First-principles data

formula	space group	theory	remark	result	measured
VCl₃	C2/c, No. 15	r²SCAN+U	-	formation energy from the elements -1.5 eV per atom	VCl3 (R-3): formation enthalpy -573 kJ/mol, or -1.48 eV/atom (298 K)
GdAc₂O₄Cl	P4/mmm, No. 123	r²SCAN+rVV10	-	mass per unit volume 7.65 g/cc; signed distance to the hull of all other phases (positive above) 140 meV/atom; energy of cohesion 6.61 eV per atom	-
Gd₂PtBi	Pm3̄m, No. 221	r²SCAN	-	mass per unit volume 11.73 g/cc; signed distance to the hull of all other phases (positive above) 279 meV/atom; energy of cohesion 4.91 eV per atom; DOS(EF) 0.65 per eV per atom	-
Nd₂O₃	Cmc2₁, No. 36	HSE	4f levels left out	computed band gap 4.4 eV	Nd2O3 (P-3m1): band gap 4.7 eV (single crystal, optical absorption edge)
La₂GaAlO₆	R3̄, No. 148	r²SCAN	-	volume 11 Å^3/atom	-
Hf3Se	R3m	r²SCAN	-	volume 21 Å^3/atom	-
CoPS	Pmn2₁, No. 31	HSE	-	computed smallest direct gap 1.89 eV	-
Ba3CdGa2Si3	P-62m	r²SCAN	-	formation energy from the elements -0.5 eV per atom	-
Mg₂TiC₂	P3̄m1, No. 164	r²SCANh	-	volume 14 Å^3/atom	-
vacancy-ordered double perovskite Rb₂PdBr₆	Fm3̄m, No. 225	r²SCAN	-	net spin moment 0.0 μB/atom	-
KSrCrF₆	P31c, No. 159	r²SCAN+U	-	computed band gap 4.3 eV	-
ZnCN₂	Cm, No. 8	r²SCAN+D4	-	volume 12 Å^3/atom	ZnCN2 (I-42d): volume 13.16 Å³/atom (293 K, diffraction)